Calculated properties

r2SCAN meta-GGA predicts that monoclinic Si4GeC3 in Cm has a near-Fermi-level density of states (DOS, window half-width ≈ 0.2 eV) of 0.121 states/eV per atom.
MACE-MPA-0 (machine-learned potential) predicts that orthorhombic Ru3Ni in Pmmm has a volume per atom of 13.3 Å³/atom.
DFT (PBE) predicts that rhombohedral GeHgTe2 in R-3m has a calculated band-gap energy of 0.00 eV.
r2SCAN meta-GGA gives ThNi2H2 in P6/mmm a volume per atom of 11.3 Å³/atom. Experiment gives it a volume of 10.25 Å³/atom (diffraction).
DFT-LDA gives Ruddlesden-Popper Sr2TiO4 in I4/mmm (-1% uniaxial strain along [100]) a calculated Eg^dir of 2.165 eV.
DFT (PBE) predicts that orthorhombic CoNiGe2 in Pmc21 (under +1.12% shear between [100] and [010]) has a mean nearest-neighbour (NN) spacing of 2.344 Å, a d_min(Co–first shell) of 2.339 Å and a largest Co–ligand distance in the first coordination shell of 2.910 Å.
PBE0@PBE predicts that a two-dimensional crystal of PbMgO2 has a calculated band-gap energy of 4.01 eV.
DFT (PBEsol) gives cubic Al3Ni in Pm-3m a volume per atom of 13.8 Å³/atom.
DFT (PBEsol) predicts that InB2Sb3 in P3m1 has a volume per atom of 22.2 Å³/atom.
DFT (PBEsol) gives MnRh2Sn in Fm-3m (on the lattice of MnRh2Ge) a min. optical phonon freq. at Γ (imag. as negative) of 200.4 cm-1.
DFT (PBEsol) predicts that monoclinic GeTi2O6 in C2 (remark: doubtful) has an orientationally averaged effective hole mass (harmonic average) of 2.774 m0.
PET-OMat-S (machine-learned potential) predicts that hexagonal HfZrVRe3 in P63mc (+1.5% biaxial strain parallel to (0001)) has an elastic strain energy of 9.212 meV per atom and an average in-plane stress (tensile positive) of 5.659 GPa.
HSE06 hybrid DFT gives hexagonal delafossite CuScO2 a calculated Eg^dir of 3.763 eV. In the lab, CuScO2 (3-layer polytype, R-3m) shows an optical gap of 3.88 eV (powder, UV-vis absorption spectra).
PET-OMAD-S+D3(BJ) (machine-learned potential) gives monoclinic Sc2Au2O3Se3 in C2 a volume per atom of 16.7 Å³/atom.
DFT-LDA predicts that La2LuAlO6 in C2/m (+1.6% uniaxial strain along [001]) has an orientationally averaged effective hole mass (harmonic average) of 1.298 m0, an elastic strain energy of 2.561 meV per atom and an axial stress under uniaxial loading (tensile positive) of 4.352 GPa.
r2SCAN meta-GGA predicts that cubic Mo4GaSe8 in F-43m (remark: doubtful) has a near-Fermi-level density of states (DOS, window half-width ≈ 0.4 eV) of 0.351 states/eV per atom and a spin polarization near EF of -44.68 %.
DFT (PBE) predicts that monoclinic In4NPAs2 in Pm (+2.4% uniaxial deformation along [010]) has a unit-cell edge length a of 6.725 Å, a cell parameter along the b axis of 4.215 Å, a lattice parameter c of 7.108 Å, a D_calc of 5.391 g/cm3, a mean nearest-neighbour (NN) spacing of 2.423 Å and a d_min(In–first shell) of 2.206 Å.
DFT-LDA gives monoclinic InLiO in C2/m a near-Fermi-level density of states (DOS, window half-width ≈ 0.4 eV) of 0.173 states/eV per atom.
DFT (PBEsol) gives rhombohedral Li2TiWO6 in R3 an orientationally averaged effective hole mass (harmonic average) of 1.748 m0, a modulus of rigidity (Hill average) of 44.95 GPa, a VRH Young's modulus of 116.2 GPa, an elastic stiffness coefficient c11 of 231.8 GPa and an elastic stiffness coefficient c12 of 103.4 GPa.
DFT (PBE) gives L10 MnPd a near-Fermi-level density of states (DOS, window half-width ≈ 0.4 eV) of 0.478 states/eV per atom and a highest spin magnetic moment among all atomic sites of 3.799 Bohr magnetons. In experiments on MnPd (CuAuI type, P4/mmm), the ordered moment is 4.4 μB (for Mn, 298 K, neutron diffraction).
PBEsol+D3(BJ) gives cubic CsSnI3 in Pm-3m (with the lattice vectors of CsSnBr3) a B0 of 43 GPa.
PET-OMat-S+D3(BJ) (machine-learned potential) predicts that Sn4GeS5Se5 in P3m1 has a modulus of rigidity (Hill average) of 18.09 GPa, a VRH Young's modulus of 46.52 GPa, an elastic stiffness coefficient c11 of 113.0 GPa, an elastic stiffness coefficient c12 of 39.71 GPa, an elastic stiffness coefficient c13 of 17.49 GPa and an elastic stiffness coefficient c33 of 29.35 GPa.
DFT (PBEsol) gives cubic perovskite YAlO3 a unit-cell edge length a of 3.676 Å, a D_calc of 5.481 g/cm3, a mean nearest-neighbour (NN) spacing of 1.990 Å and a minimum distance from Al to any other atom of 1.838 Å. As measured, YAlO3 (orthorhombic perovskite, Pnma) has a density of 5.35 g/cm³.
DFT-LDA predicts that trigonal W2MoS6 in P3m1 (-1.5% biaxial strain parallel to (0001)) has a calculated Eg^dir of 1.823 eV.
DFT (PBEsol) predicts that orthorhombic HfZr2GeO8 in Amm2 (remark: doubtful) has an orientationally averaged effective hole mass (harmonic average) of 1.569 m0.
revPBE+D3(BJ) predicts that rhombohedral LuGaAl2O6 in R3 has a volume per atom of 10.0 Å³/atom.
PBE+D3 gives La2Si3O9 in P63/m a volume per atom of 14.8 Å³/atom.
Stillinger-Weber (force field) gives trigonal CdZnSeTe in P3m1 (+0.5% biaxial strain parallel to (0001)) an elastic strain energy of 0.419 meV per atom and an average in-plane stress (tensile positive) of 0.480 GPa.
GFN1-xTB (tight binding) predicts that trigonal GaAl2As3 in P3m1 has a Debye temperature ΘD from the average sound velocity of 304.0 K.
PET-OMAD-S (machine-learned potential) gives rhombohedral ScAlN2 in R3m an elastic stiffness coefficient c44 of 41.86 GPa, a Poisson's ratio (Hill) of 0.327, a longitudinal sound velocity vl (polycrystalline) of 8.584 km/s, a transverse elastic wave velocity in the polycrystal of 4.351 km/s and a Debye temperature ΘD from the average sound velocity of 628.5 K.
DFT (PBE) predicts that orthorhombic CrZn2Te3 in Imm2 (pressurized to 1.5 GPa) has a calculated band-gap energy of 0.00 eV.
SevenNet-l3i5 (machine-learned potential) gives rhombohedral SnZrTe3 in R3m a min. optical phonon freq. at Γ (imag. as negative) of -29.53 cm-1.